Simulation summary

Calculations on Al2LaYSi2 in #44 with DFT-PBE yield a volume per atom of 21.6 Å³ per atom.
Calculations on B4Si in R-3m with MACE-MPA-0 (machine-learned potential) yield a volume per atom of 9.2 Å³ per atom.
Calculations on SnSi5Ge6 in C2 (+1% uniaxial strain along [010]) with GFN1-xTB (tight binding) yield a volume per atom of 23.8 Å³ per atom.
Calculations on GaSc5N6 in #123 (+1% equibiaxial strain in (001)) with DFT-PBEsol yield a volume per atom of 11.1 Å³ per atom.
With PET-OMAD-S (machine-learned potential), we obtain for hcp Fe in #194 (under uniaxial strain of +3% in the [11-20] direction) a volume per atom of 10.0 Å³ per atom. In the lab, unstrained Fe (Im-3m) shows a volume of 11.78 Å³/atom (298 K, diffraction).
With PET-MAD-S 1.6 (machine-learned potential), we obtain for Ag3Sb in #187 (-1% equibiaxial strain in (0001)) a volume per atom of 19.9 Å³ per atom. Experimentally, unstrained Ag3Sb (Pmm2) has a volume of 18.93 Å³/atom (diffraction).
Calculations on WGeSi in #63 (+1% equibiaxial strain in (010)) with DFT-PBEsol yield a volume per atom of 14.4 Å³ per atom.
With DFT-PBEsol, we obtain for Be2Ge in #225 (+1.5% equibiaxial strain in (110)) a volume per atom of 12.9 Å³ per atom.
With PBE+D3(BJ), we obtain for zinc-blende CdS in #216 a volume per atom of 25.2 Å³ per atom. In experiments on CdS (F-43m), the volume is 24.81 Å³/atom (diffraction).
Calculations on TaYBa2F12 in #21 (under uniaxial strain of -1% in the [010] direction) with DFT-PBEsol yield a volume per atom of 15.3 Å³ per atom.
Calculations on γ-InSe in R3m (+1% uniaxial strain along [11-20]) with PET-MAD-S 1.6+D3(BJ) (machine-learned potential) yield a volume per atom of 29.4 Å³ per atom.
With SevenNet-l3i5 (machine-learned potential), we obtain for GaCuCoSb in #26 (-2% equibiaxial strain in (001)) a volume per atom of 15.6 Å³ per atom.